Simulation summary

Compound	Symmetry	Case	Theory	Result	expt.
orthorhombic Au1 Na2 O2 Rb1	Pnnm, orthorhombic	-	PBE	volume 19.9 A^3/atom	volume = 18.90 Å³/atom (diffraction)
trigonal F6 Mg1 Si1	P312, trigonal	gap: G0W0	the Bethe-Salpeter equation (on r2SCAN's bands)	S_1 exciton binding energy (BSE) 1.876 eV; energy offset ΔE of the lowest optically bright exciton from the lowest singlet state 0.000 meV; total oscillator strength per unit volume of the lowest-energy bright exciton 0.13 per nm³; lowest bright exciton oscillator strength for optimally polarised light 0.2 per nm³; singlet–triplet exchange splitting of the lowest exciton 336.4 meV	-
CdMnV2O6	P21/m	-	PBE+U	volume 16.0 A^3/atom	-
RbLaGeS4	P21	-	HSE06	calculated E_g (direct) 3.56 eV	-